Within PET-OMAD-S (machine-learned potential), AlTa4W5 (P4/mmm) is found to have a frequency of the lowest Γ-point optical mode (negative values denote imaginary frequencies) of 44.16 cm^-1.
Y2Ni3TlGe4 (P-4m2, tetragonal) was studied in DFT (r2SCAN), where its average DOS within approximately ±0.2 eV of the Fermi level equals 0.330 states/eV per atom.
YScIn2N4 (R3m, rhombohedral) was studied in DFT (r2SCAN), where its cell parameter a equals 3.329 Å, its c lattice constant equals 64.27 Å, its mass per unit volume equals 6.775 g/cc, its mean nearest-neighbor separation equals 2.324 Å, its minimum first-shell distance around Sc equals 2.273 Å and its largest Sc–ligand distance in the first coordination shell equals 2.323 Å.
Hf2V2C3 (C2/m, monoclinic) was studied in DFT (r2SCAN), where its E_form equals -0.91 eV atom⁻¹.
C6H10INO2 (P-1, triclinic) was studied in M06-SX, where its theoretical smallest direct gap equals 5.498 eV.
Within DFT (PBEsol), Pb7S5Se2 (C2/m) is found to have a mean atomic volume of 26.5 Å^3/atom.
Hf4MgN2S (P-6m2, hexagonal) was studied in SevenNet-0 (machine-learned potential), where its mean atomic volume equals 15.9 Å^3/atom.
tetradecafluoropentacene (C2/m, monoclinic) was studied in HSE06+D3, where its theoretical smallest direct gap equals 3.133 eV. Measurements on C22F14 (P21/c) find a band gap of 2.5 eV (film, 10 nm).
Within RPA@r2SCAN, Co2Al2Sn (P-3m1, trigonal) is found to have an E_form of -0.24 eV atom⁻¹.
Within DFT (r2SCAN), Cu6AlGaPtO8 (F-43m, cubic) is found to have an average DOS within approximately ±0.4 eV of the Fermi level of 0.539 states/eV per atom, a degree of spin polarisation around E_F of -78.71 % and a largest local magnetic moment (spin contribution) of 0.650 μ_B.
Within WC, Ca2Bi2O7 (C2/m, monoclinic) (remark: doubtful: it includes the strain energy of another functional's geometry) is found to have an E_form of -1.63 eV atom⁻¹.
Mg5MnS6 (C2/m, monoclinic) was studied in DFT (r2SCAN), where its E_form equals -1.58 eV atom⁻¹.
Mo4Ag3 (Fmmm) was studied in DFT (PBEsol), where its bulk modulus B_0 equals 201 GPa.
Within hybrid DFT (HSE06), UCo5Si3 (P4/mmm, tetragonal) (+0.75% biaxial strain parallel to (001)) is found to have a net magnetic moment μ of 0.79 μ_B/atom.
Within revTPSS, Cs2PdTeO6 (P-3m1, trigonal) is found to have an E_form of -1.17 eV atom⁻¹.
Pt5Al7 (Amm2, orthorhombic) (lattice fixed to that of Ag5Al7) was studied in hybrid DFT (HSE06), where its average DOS within approximately ±0.4 eV of the Fermi level equals 0.326 states/eV per atom.
Within hybrid DFT (HSE06), Hg5SnSTeSe4 (Cm) is found to have a theoretical band gap E_g of 0.00 eV.
Within hybrid DFT (HSE06), Hg2SnS2Te (I4/mmm) (at 3 GPa) is found to have a theoretical band gap E_g of 0.00 eV.
Within DFT (PBEsol), BaAl2HfO6 (P21/c) (at 2.5 GPa) is found to have a mean atomic volume of 13.1 Å^3/atom.
FeCo4Ni2 (R3m, rhombohedral) (-1.5% biaxial strain parallel to (0001)) was studied in DFT (PBEsol), where its lattice strain Δd/d_0 of the (0001) planes equals 0.861 %.
Within vdW-DF2, Hg3ZnS2Te2 (P3m1) is found to have an E_form of -0.30 eV atom⁻¹.
Within DFT (r2SCAN), HfNiSi3 (P2/m, monoclinic) is found to have a minimum first-shell distance around Ni of 2.146 Å and a largest Ni–ligand distance in the first coordination shell of 2.237 Å.
CsBrI6 (C2/m, monoclinic) was studied in DFT (PBEsol), where its theoretical smallest direct gap equals 0.904 eV.
Within TPSS, AuAlTeSe (P4mm, tetragonal) is found to have a mean atomic volume of 22.4 Å^3/atom.
Mg3HgS2Se2 (R3m) was studied in GW (G₀W₀@r2SCAN), where its theoretical band gap E_g equals 2.36 eV.
ordered Hg0.6Zn0.4Se (R3m, rhombohedral) was studied in DFT (PBEsol), where its mean atomic volume equals 26.3 Å^3/atom.
BaBi2Ga2O7 (R32, rhombohedral) was studied in LAK (remark: doubtful: it includes the strain energy of another functional's geometry), where its E_form equals -2.00 eV atom⁻¹.
Within hybrid DFT (HSE06), YCu (Cmcm, orthorhombic) is found to have an average DOS within approximately ±0.2 eV of the Fermi level of 0.627 states/eV per atom, a mean Fermi velocity ⟨v_F⟩ of 3.821 10⁵ m/s, a G_VRH of 22.12 GPa, a modulus of elasticity (Hill average) of 59.59 GPa, a polycrystalline Poisson's ratio ν (Hill average) of 0.347 and a longitudinal wave velocity of the polycrystalline aggregate of 4.056 km s⁻¹. When YCu (Pm-3m) is measured, the Poisson's ratio is 0.3 (from measured elastic constants).
Within PET-OMat-S (machine-learned potential), Zr8In4GaSn3 (I4/mmm, tetragonal) is found to have a G_VRH of 34.74 GPa, a modulus of elasticity (Hill average) of 92.74 GPa, a single-crystal elastic constant C11 of 154.7 GPa, a single-crystal elastic constant C12 of 49.51 GPa, a single-crystal elastic constant C13 of 72.55 GPa and a single-crystal elastic constant C33 of 144.9 GPa.
Ti5Te4 (I4/m) (at 0.5 GPa) was studied in PET-OMAD-S (machine-learned potential), where its mean atomic volume equals 20.6 Å^3/atom. When Ti5Te4 (I4/m) at ambient pressure is measured, the volume is 21.65 Å³/atom (diffraction).
Within hybrid DFT (HSE06), Co2Pd2Cu3 (Imm2, orthorhombic) (ε_[100] = +1%, uniaxial) is found to have a net magnetic moment μ of 0.71 μ_B/atom.
IrPd5Ni6 (Pmm2, orthorhombic) was studied in MACE-MPA-0 (machine-learned potential), where its frequency of the lowest Γ-point optical mode (negative values denote imaginary frequencies) equals 39.05 cm^-1.